{"compound": "Ni2Mo2AgCu3", "space_group": "P4mm", "method": "PET-OMat-S (machine-learned potential)", "ΔE_f [eV atom⁻¹]": 0.1}
{"compound": "CaAg2SnS4 (calcium silver tin sulfide)", "space_group": "I-42m", "method": "DFT (r2SCAN)", "volume [Å^3/atom]": 26}
{"compound": "KNbO3", "space_group": "P4mm", "system": "-2% biaxial strain in the (110) plane", "method": "DD-RSH-CAM", "calculated band gap [eV]": 3.7}
{"compound": "YLaSbP", "space_group": "R3m", "method": "DFT (PBEsol)", "incompressibility [GPa]": 72}
{"compound": "Sn3As4 (tin arsenide)", "space_group": "P-43m", "method": "PBEsol+D3", "calculated band gap [eV]": 0.4}
{"compound": "SnHfS2Te2", "space_group": "P-3m1", "system": "+1% biaxial strain parallel to (0001)", "method": "HSE06+D3(BJ)", "calculated band gap [eV]": 0.0}
{"compound": "Pb4SbAsBr2", "space_group": "I-4m2", "system": "+1.5% biaxial strain in the (001) plane", "method": "PET-OMAD-S (machine-learned potential)", "energy relative to the unstrained structure [meV atom⁻¹]": 3.994, "mean in-plane stress (negative in compression) [GPa]": 1.329}
{"compound": "Sr2Sc2O5 (strontium scandium oxide)", "space_group": "P4/mmm", "method": "DFT (r2SCAN)", "electron effective mass m* [mₑ]": 0.75}
{"compound": "PbSrCu2Lu2S6", "space_group": "Amm2", "method": "DFT (r2SCAN)", "remark": "doubtful", "directionally averaged hole effective mass (harmonic mean) [mₑ]": 1.364}
{"compound": "FeO (iron monoxide)", "space_group": "P63/mmc", "system": "moments aligned ↑↑↓", "observed": "FeO (Fm-3m): ordered moment = 4.03 μB (for Fe, for the composition Fe₀.₉₉O, at 8 K, by neutron diffraction, on a powder)", "method": "MS-PBEl", "max. atomic spin moment m_s [μB]": 3.548}
{"compound": "Sc3TaSn2 intermetallic", "space_group": "P-3m1", "method": "DFT (r2SCAN)", "electronic density of states near the Fermi level (within about 0.2 eV) [states/eV per atom]": 0.891, "arithmetic mean of the Voigt and Reuss shear moduli [GPa]": 41.80, "Young's modulus E in the Hill approximation [GPa]": 109.2, "elastic stiffness coefficient c11 [GPa]": 159.2, "elastic stiffness coefficient c12 [GPa]": 82.11, "elastic stiffness coefficient c13 [GPa]": 56.08}
{"compound": "ScInAl2N4 (scandium indium aluminum nitride)", "space_group": "Cmmm", "method": "DFT (PBEsol)", "remark": "without LO-TO splitting", "ω_max(Γ) [cm-1]": 727}